DFT results

Q: What does PBEsol give for K6MnO4 (P63mc) (spins ferromagnetic)?
A: The net magnetic moment μ is 0.45 μB per atom.

Task: estimate the SevenNet-0 (machine-learned potential) result for rhombohedral Hg2AsI (R3m, no. 160).
Answer: B0 17 GPa

Task: estimate the r2SCAN result for orthorhombic ordered Zr0.5Ti0.5Sn (Pmn21, no. 31) (biaxial ε∥ = -2.25%, (010) plane).
Answer: calculated band gap 0.00 eV

Task: estimate the HSE06 result for rutile tin(IV) oxide (+0.8% strain applied along the [001] axis).
Answer: calculated minimum direct band gap 2.775 eV
In experiments on unstrained SnO2 (rutile, P42/mnm), the band gap is 3.8 eV (powder, UV-vis-NIR diffuse reflectance).

Task: estimate the SCAN result for orthorhombic lead hafnium titanium oxide (Pb3HfTi2O9) (Pmm2, no. 25) (remark: doubtful).
Answer: hole effective mass (harmonic mean over directions) 0.521 m_e

Q: What does PBEsol give for monoclinic IrCoCu4Al6 intermetallic (P2/m, no. 10) (external pressure of 8 GPa)?
A: The lattice parameter a is 4.821 angstrom, the cell parameter along the b axis is 4.629 angstrom, the lattice constant c is 6.916 angstrom, the theoretical density is 7.181 g/cm³, the mean distance to the closest neighbouring atom is 2.445 angstrom and the d_min(Cu–first shell) is 2.307 angstrom.

Q: What does PBE give for monoclinic potassium iron telluride (KFeTe2) (C2/c, no. 15) (remark: doubtful: the gap is so narrow that the bands may be inverted)?
A: The electron effective mass is 1.72 m_e.

Q: What does PBE give for spinel cobalt rhodium oxide (biaxial ε∥ = -0.75%, (001) plane)?
A: The theoretical density is 7.002 g/cm³, the mean distance to the closest neighbouring atom is 1.999 angstrom, the d_min(Co–first shell) is 1.973 angstrom, the longest Co–neighbour distance in the first coordination sphere is 1.973 angstrom and the out-of-plane strain normal to (001) is 0.836 %.

Task: estimate the PET-OMat-S (machine-learned potential) result for orthorhombic ordered SnS1.5Se0.5 (Ima2, no. 46) (biaxial ε∥ = -1%, (001) plane).
Answer: atomic volume 24.8 Å3/atom

Task: estimate the LDA result for rhombohedral Pb2NCl (R-3m, no. 166).
Answer: B0 68 GPa

Task: estimate the PBE result for a two-dimensional crystal of Ga3As3H2 (same cell size and shape as Ga3P3H2) (remark: doubtful).
Answer: conduction band minimum below the vacuum level 1.99 eV

Task: estimate the PET-OMat-S (machine-learned potential) result for trigonal Ru2RhNi intermetallic (P3m1, no. 156).
Answer: heat of formation 0.05 eV atom⁻¹

Q: What does PBEsol+D3(BJ) give for orthorhombic hydrogen iodide (HI) (Cmc21, no. 36)?
A: The calculated band gap is 3.07 eV.

Q: What does PBEsol give for orthorhombic gold bismuth molybdenum oxide (AuBiMo2O6) (Pmm2, no. 25)?
A: The electronic density of states near the Fermi level (within about 0.2 eV) is 0.409 states/eV per atom.

Q: What does PBE give for Ag3Bi2AsS6 (P-3m1)?
A: The theoretical density is 6.522 g/cm³, the mean distance to the closest neighbouring atom is 2.758 angstrom, the lattice parameter a is 3.948 angstrom, the lattice constant c is 19.03 angstrom and the average distance from the As site to its 6 nearest neighbors is 2.671 angstrom.

Task: estimate the LDA result for trigonal potassium palladium carbide (K2PdC2) (P-3m1, no. 164) (+2.4% strain applied along the [0001] axis) (remark: without LO-TO splitting).
Answer: highest optical phonon frequency at Γ 1803 cm-1
As measured, unstrained K2PdC2 (P-3m1) has a highest zone-centre phonon of 1850 cm⁻¹ (powder, Raman).

Q: What does PBE give for trigonal zirconium titanium oxide (Zr2TiO6) (P-3m1, no. 164) (external pressure of 12 GPa)?
A: The atomic volume is 10.1 Å3/atom.

Q: What does LDA give for hexagonal scandium gallium aluminum oxide (Sc2GaAlO6) (P-6m2, no. 187) (external pressure of 16 GPa)?
A: The calculated minimum direct band gap is 4.008 eV.

Task: estimate the Stillinger-Weber (force field) result for CdHg2Zn3Se6 (Cm).
Answer: lowest Γ-point phonon frequency excluding acoustic modes (imaginary reported as negative) 44.83 cm-1

Task: estimate the r2SCAN result for cubic Co3Ni intermetallic (Pm-3m, no. 221) (remark: doubtful: it includes the strain energy of another functional's geometry).
Answer: E − E(P2/m) -9.91 meV atom⁻¹

Q: What does PBEsol give for RbNiCl3 (P63/mmc) (-2% biaxial strain in the (0001) plane)?
A: The net magnetic moment μ is 0.40 μB per atom.

Task: estimate the PBE result for cubic manganese iron cobalt germanide (MnFeCoGe) (F-43m, no. 216).
Answer: net magnetic moment μ 1.00 μB per atom
In the lab, MnFeCoGe (F-43m) shows a saturation moment per atom of 1.02 μB (polycrystal, 5 K, saturation magnetisation).

Q: What does LDA give for 1T-tantalum(IV) selenide (P-3m1, no. 164)?
A: The atomic volume is 20.5 Å3/atom.
In experiments on TaSe2 (P63/mmc), the volume is 21.58 Å³/atom (diffraction).

Task: estimate the PBEsol result for Pb2TiHfO6 (P4/mmm) (at 2 GPa).
Answer: hole effective mass (harmonic mean over directions) 0.417 m_e